First-principles data

- LiNbO3-type TaLiO$_3$: DFT-LDA bulk modulus B$_0$ 140 GPa [experiment: bulk modulus 126.36 GPa (trigonal, 298 K, adiabatic, Hill average of single-crystal elastic constants)]
- Pt (space group Fm$\bar{3}$m): r²SCAN single-crystal elastic constant C44 60.18 GPa, Poisson's ratio (Voigt–Reuss–Hill average) 0.408, polycrystalline longitudinal sound velocity 4.033 km/s, transverse wave speed c$_T$ in a polycrystalline solid 1.587 km/s, Debye temperature derived from elastic moduli 215.5 K [experiment: C44 76.5 GPa (fcc), Poisson's ratio 0.39 (298 K), longitudinal speed of sound 3.96 km/s (polycrystal, 293 K), transverse speed of sound 1.67 km/s (polycrystal, 293 K), Debye temperature 229 K (calorimetric, low-temperature limit)]
- Fe$_2$Ba$_3$O$_6$ (space group I4/mmm): rigid-ion Morse (force field) bulk modulus B$_0$ 96 GPa
- ZnAg$_2$GeS$_4$ (space group I$\bar{4}$), biaxially strained by +0.75% in the (001) plane: PET-OMat-S (machine-learned potential) volume per atom 22.1 Å³ per atom
- ZnMg$_2$O$_3$ (space group P$\bar{3}$m1), biaxially strained by +2.4% in the (0001) plane: PET-OMAD-S+D3(BJ) (machine-learned potential) energy relative to the unstrained structure 12.74 meV per atom, average in-plane stress (tensile positive) 8.693 GPa
- pyrargyrite Ag$_3$SbS$_3$ (space group R3c), biaxially strained by -2.4% in the (0001) plane: DFT-LDA energy relative to the unstrained structure 2.262 meV per atom, average in-plane stress (tensile positive) -0.765 GPa
- GaIn$_2$ScO$_6$ (space group R3): MACE-MPA-0 (machine-learned potential) Voigt–Reuss–Hill shear modulus 67.87 GPa, Young's modulus (Voigt–Reuss–Hill average) 178.6 GPa, single-crystal elastic constant C11 275.7 GPa, single-crystal elastic constant C12 138.8 GPa, single-crystal elastic constant C13 101.3 GPa, single-crystal elastic constant C33 231.7 GPa
- SnO$_2$ (space group P3$_2$21): GGA-PBE volume per atom 18.3 Å³ per atom [experiment: SnO2 (P42/mnm): volume 11.92 Å³/atom (diffraction)]
- Al2PAs (space group P213): revPBE+D3(BJ) effective mass of electrons 0.10 m₀
- CaAgZn (space group C2/m), -0.75% biaxial strain in the (001) plane: GGA-PBEsol mean density of states in a window of roughly ±0.2 eV centred on E$_F$ 0.554 states/eV per atom, energy relative to the unstrained structure 0.880 meV per atom, average in-plane stress (tensile positive) -0.686 GPa
- WHfO$_4$ (space group P2$_1$), [100]–[010] shear strain: +1.5%: GGA-PBEsol energy relative to the unstrained structure 0.895 meV per atom, tangential stress 1.776 GPa
- ordered Ge$_{0.5}$Si$_{0.5}$ZrO$_4$ (space group Imm2): r²SCAN volume per atom 10.7 Å³ per atom